{"formula": "Ga2AlN3", "sg": "Pm", "case": "neutral Ga vacancy defect (site 4 of 4), 48-atom cell", "xc": "DFT (PBEsol)", "computed widest gap near the Fermi level [eV]": 1.660, "computed gap between filled and empty levels [eV]": 0.364, "lab value": "Ga2AlN3 (alloy, P63mc): band gap 4.09 eV (film, photoluminescence peak)"}
{"formula": "(100)-oriented IrRh surface", "sg": "Pmmn", "case": "12.1 Å film", "xc": "DFT (PBEsol)", "work function [eV]": 4.86}